- Sn₄PbTe₅ (space group R-3m): r²SCAN+rVV10 E_f -0.3 eV per atom
- Ta₂Sr₃O₇ (space group I4/mmm): HSE06 hybrid DFT E_f -2.9 eV per atom
- Ga₇Ag₁₆SbB₈S₃₂ (space group P1), spin-unpolarized: r²SCANh E_f -0.5 eV per atom
- In7IrSe20 (space group P1): r²SCAN+rVV10 E_f -0.4 eV per atom
- La₂Si₃O₉ (space group P-1): r2SCAN meta-GGA E_f -3.3 eV per atom
- κ-CoW₄Hf₉: r2SCAN meta-GGA E_f -0.1 eV per atom
- C₄H₄O₃N₂ (space group P2₁2₁2₁): r²SCAN+rVV10 E_f -0.5 eV per atom
- AgPbBr3 (space group R3c): r²SCAN+rVV10 E_f -0.8 eV per atom
- diiron boride (space group I4/mcm): GGA-PBEsol E_f -0.4 eV per atom; vs experiment: formation enthalpy = -71.2 kJ/mol (tetragonal)
- BaIrZn3 (space group Imma): r2SCAN meta-GGA E_f -0.4 eV per atom
- NdIr2 (space group Fd-3m): GGA-PBEsol E_f -0.7 eV per atom; vs experiment: formation enthalpy = -202.8 kJ/mol (powder, direct synthesis calorimetry)
- Ac₃P₂S (space group Immm): GGA-PBEsol E_f -1.7 eV per atom
- ZnAu₃Ba₃ (space group Cmcm): r²SCAN+rVV10 E_f -0.6 eV per atom
- magnesium orthostannate (space group P4₁22): r2SCAN meta-GGA E_f -2.5 eV per atom
- CuHoGe (space group P6₃mc): r2SCAN meta-GGA E_f -0.8 eV per atom
- Re₂NiSr₄O₁₂ (space group R-3m): r2SCAN meta-GGA E_f -2.5 eV per atom